DFT results

Task: estimate the DFT (r2SCAN) result for Ti3VC2P2 (space group P-6m2) (P-6m2 ordered phase, 15% dissimilar pairs).
Answer: DOS within ~0.4 eV of EF 0.413 states/eV per atom and energy relative to the P3m1 ordering 3.467 meV per atom

Q: What does DFT (r2SCAN) give for cubic strontium hafnate (space group Pm-3m)?
A: The volumetric mass density is 7.536 g cm⁻³, the ⟨dNN⟩ is 2.223 Å, the unit-cell parameter a is 4.106 Å and the mean Hf-site bond distance (CN = 6) is 2.053 Å.
Experiment gives SrHfO3 (Pm-3m) a = 4.08 Å (E2_1 (perovskite type), listed as cubic, diffraction). Experiment gives SrHfO3 (perovskite) a density of 7.74 g/cm³ (from unit-cell volume).

Q: What does DFT (r2SCAN) give for UBi2O6 (space group P-3m1)?
A: The unit-cell parameter a is 3.901 Å, the c lattice constant is 9.486 Å, the volumetric mass density is 9.989 g cm⁻³, the ⟨dNN⟩ is 2.203 Å, the shortest U–X distance (X in the first shell) is 1.989 Å and the first-shell U bond distance (max.) is 1.989 Å.

Q: What does DFT (PBEsol) give for Li2MnTeO6 (space group R3) (spins up-up-down)?
A: The net magnetization is 0.10 μB per atom.

Q: What does SevenNet-0 (machine-learned potential) give for Mg4Zr4CuPd7 (space group Cm)?
A: The E_f is -0.59 eV/atom.

Task: estimate the MACE-MPA-0 (machine-learned potential) result for Rb2ScRuO6 (space group Fm-3m) (cell parameters taken from K2ScRuO6).
Answer: K0 147 GPa

Task: estimate the DFT (PBEsol) result for K2ScH5 (space group P4/mmm).
Answer: calculated direct band gap 2.057 eV

Task: estimate the hybrid DFT (HSE06) result for Zn3FeS4 (space group I-42m).
Answer: net magnetization 0.50 μB per atom

Task: estimate the DFT (PBEsol) result for TaRh2 (space group Immm).
Answer: DOS within ~0.2 eV of EF 1.053 states/eV per atom, Fermi-surface average of vF 3.205 10⁵ m/s, G_VRH 90.51 GPa, E_Hill 243.9 GPa, polycrystalline Poisson's ratio ν (Hill average) 0.347 and longitudinal wave velocity of the polycrystalline aggregate 5.171 km/s

Task: estimate the PET-OMAD-S (machine-learned potential) result for Ta4ZnGaC2 (space group P-6m2).
Answer: K0 182 GPa

Q: What does PBEsol+D3(BJ) give for stannite copper cadmium germanium selenide (space group I-42m) (ε_biax = +1% in the (001) plane)?
A: The E_strain is 0.812 meV per atom and the avg. in-plane stress (+ = tension) is 0.664 GPa.

Q: What does M08-SO give for Rb2CuBrCl2I (space group Amm2) (remark: not the ground state)?
A: The calculated electronic band gap is 4.80 eV.

Q: What does TM give for iron monoboride (space group Pnma)?
A: The DOS within ~0.2 eV of EF is 0.717 states/eV per atom, the spin polarisation in the vicinity of the Fermi level is -65.13 % and the largest atomic spin magnetic moment is 1.247 μB.
In experiments on it, the ordered moment is 1.1 μB (for Fe, 4 K, magnetisation).

Task: estimate the hybrid DFT (HSE06) result for InGa2AuP4 (space group P-42m).
Answer: DOS within ~0.2 eV of EF 0.311 states/eV per atom

Q: What does DFT (PBEsol) give for MgIn2P2 (space group P63/mmc)?
A: The C33 is 127.5 GPa, the C44 is 25.15 GPa, the polycrystalline Poisson's ratio ν (Hill average) is 0.274, the longitudinal wave velocity of the polycrystalline aggregate is 4.758 km/s, the S-wave velocity of the polycrystalline material is 2.656 km/s and the elastic-constant Debye temperature TD is 312.2 K.

Q: What does DFT (PBEsol) give for ordered NaSbSe0.5S1.5 (space group R-3m) (remark: doubtful: the cell's symmetry or starting geometry may have kept it from a lower structure)?
A: The energy relative to the Pm ordering is 4.438 meV per atom.